delafossite AlCuO₂ in R3̄m, rhombohedral was studied in GW (G₀W₀@PBE), where its theoretical smallest direct gap equals 3.544 eV.

Within RPBE, a freestanding sheet of GeS (isotropic in-plane strain of +0.75%) is found to have a theoretical band gap of 1.92 eV.

B2 AuZn in Pm-3m was studied in DFT (PBEsol), where its lattice constant a equals 3.130 Å, its density equals 14.21 g/cm³ and its mean distance to the nearest neighbour equals 2.710 Å. In experiments on it, a = 3.12 Å (B2).

trigonal CrFeSTe in P3m1, trigonal was studied in SevenNet-l3i5 (machine-learned potential) (remark: doubtful: it relaxed to a cell whose proportions differ from the given one's by over 8%), where its energy of formation equals -0.11 eV per atom.

PtIr2Al6 in Pmmm (+1% biaxial strain in the (001) plane) was studied in r2SCAN meta-GGA, where its theoretical band gap equals 0.00 eV.

Within vdW-DF-cx, rhombohedral LiNbO₃ in R3c, rhombohedral is found to have a volume of 10.7 Å³ per atom. In experiments on it, the volume is 10.55 Å³/atom (diffraction).

Within optB88-vdW, 2H-Se₂W (ε_[11̄00] = +2%, uniaxial) (remark: doubtful) is found to have a mean electron mass of 0.50 electron masses.

hexagonal Co₆LiP₄ in P6̄m2, hexagonal was studied in DFT (PBE), where its energy of formation equals -0.66 eV per atom.

Within r2SCAN meta-GGA, Ba2ZrHfO6 in Fm-3m is found to have a density of 7.255 g/cm³, a mean distance to the nearest neighbour of 2.258 Å, a lattice constant a of 8.370 Å and a mean distance from the Hf site to its 6 nearest neighbours of 2.080 Å.

orthorhombic AlLaO₃ in Imma, orthorhombic (pressure: 4.5 GPa) was studied in DFT (PBEsol), where its volume equals 10.6 Å³ per atom. In experiments on AlLaO3 (Pm-3m) at ambient pressure, the volume is 11.11 Å³/atom (diffraction).

monoclinic HgSTe₅Zn₅ in Cm, monoclinic was studied in DFT (PBEsol), where its volume equals 27.4 Å³ per atom.

Within DFT (PBE), rhombohedral Al₂C₃Ta₅ in R3̄m, rhombohedral (pressure: 16 GPa) is found to have a change in volume of -6.319 %.

Within r2SCAN meta-GGA, tetragonal Al₄Ni₃Pt in P4/mmm, tetragonal is found to have a density of states at the Fermi level of 0.402 states/eV per atom.

Within GFN1-xTB (tight binding), hexagonal ordered Si₀.₅Sn₀.₅ in P6̄m2, hexagonal is found to have a shear modulus (Hill average) of 23.43 GPa, a Young's modulus (Hill average) of 63.19 GPa, an elastic constant C11 of 104.0 GPa, an elastic constant C12 of 53.21 GPa, an elastic constant C13 of 50.21 GPa and an elastic constant C33 of 109.8 GPa.

GeSe in F-43m was studied in DFT-LDA, where its volume equals 29.1 Å³ per atom. In experiments on GeSe (Pnma), the volume is 22.91 Å³/atom (diffraction).

Rb2FeSe2O6 in R-3m was studied in PBE+U, where its largest spin moment on one atom equals 3.760 μB.

orthorhombic ordered MoGe₀.₅Si₁.₅ in Amm2, orthorhombic was studied in LAK, where its volume equals 14.0 Å³ per atom.

Within EAM (force field), tetragonal AgCoCu₆ in P4/mmm, tetragonal is found to have an elastic constant C44 of 46.67 GPa, a Poisson's ratio (Hill average) of 0.384, a longitudinal speed of sound in a polycrystal of 4.137 km/s, a transverse speed of sound in a polycrystal of 1.797 km/s and an elastic Debye temperature of 259.5 K.

AgCuIn in Cm (+2% biaxial strain in the (001) plane) was studied in r2SCAN meta-GGA, where its volume equals 16.9 Å³ per atom.

rhombohedral SSn in R3m, rhombohedral was studied in HSEsol (remark: doubtful: the gap is so narrow that the bands may be crossed or inverted), where its theoretical smallest direct gap equals 0.094 eV. Experiment gives SSn (orthorhombic, Pnma) a smallest direct gap of 1.3 eV (bulk).

Within DFT-LDA, rhombohedral C₃Zr₄ in R3̄m, rhombohedral (at the lattice parameters of Nb₄C₃) is found to have a density of states within about 0.2 eV of the Fermi level of 0.361 states/eV per atom.

Within rigid-ion Morse (force field), orthorhombic GeO₄Ti in Cmmm, orthorhombic is found to have a volume of 9.9 Å³ per atom.

Ag2Se in Pn-3m (at 1.5 GPa) was studied in PW91, where its theoretical smallest direct gap equals 1.661 eV. Experimentally, Ag2Se (P212121) at ambient pressure has a band gap of 0.2 eV (polycrystal).

Within PET-OMat-S (machine-learned potential), trigonal MnMoP₂ in P3̄m1, trigonal is found to have an elastic constant C44 of 204.8 GPa, a Poisson's ratio (Hill average) of 0.236, a longitudinal speed of sound in a polycrystal of 6.844 km/s, a transverse speed of sound in a polycrystal of 4.023 km/s and an elastic Debye temperature of 556.7 K.